Compound; Symmetry; System; observed; Functional; Average volume per atom [Å³/atom]
Ge3 O8 Si1; P-4; ε_biax = +1.2% in the (001) plane; -; PBEsol; 15.9
Ba3Sn2O7; Cmmm; -; -; MACE-MPA-0+D3(BJ) (machine-learned potential); 15.8
Au1 Ba2 Pt1; Amm2; external pressure of 6 GPa; -; r2SCAN+SOC; 28.0
HfZr2Se3Te3; P3m1; at 1.5 GPa; -; r2SCAN+D3(BJ); 26.7
o-P2O5; -; -; volume = 12.45 Å³/atom (diffraction); MACE-MPA-0+D3(BJ) (machine-learned potential); 12.7
B6 Hf1 Zr2; P6/mmm; -; -; PBEsol; 10.0
Ca1 S4 Sr3; Cmmm; -; -; PET-OMat-S+D3(BJ) (machine-learned potential); 25.7
Cs3 K1 O6 Pb4; R3; -; -; LDA; 23.9
MgAgAs-type LuNiSb; -; -; volume = 20.04 Å³/atom (diffraction); LDA; 19.2
Fe3 Zn1; Pm-3m; -; -; MS-B86bl; 12.0
nine-layer rhombohedral BaRuO3; -; under uniaxial strain of +0.8% in the [0001] direction; unstrained BaRuO3 (R-3m): volume = 13.78 Å³/atom (diffraction); HSE06; 13.6
Ag4 As2 Ba1; R-3m; -; -; r2SCAN; 22.2
Cu2 Ga1 In1 Se4; I-42m; -; -; HSE06; 23.4
β-Si3N4; P63/m; +0.5% biaxial strain in the (0001) plane; unstrained Si3N4 (P63/m): volume = 10.39 Å³/atom (200 K, diffraction); GFN1-xTB (tight binding); 11.4
Mg1 Na2 Sn1 Te4; P2/m; -; -; r2SCAN+SOC; 29.8
CsRbAs2H2; Cm; -; -; HSE06; 28.9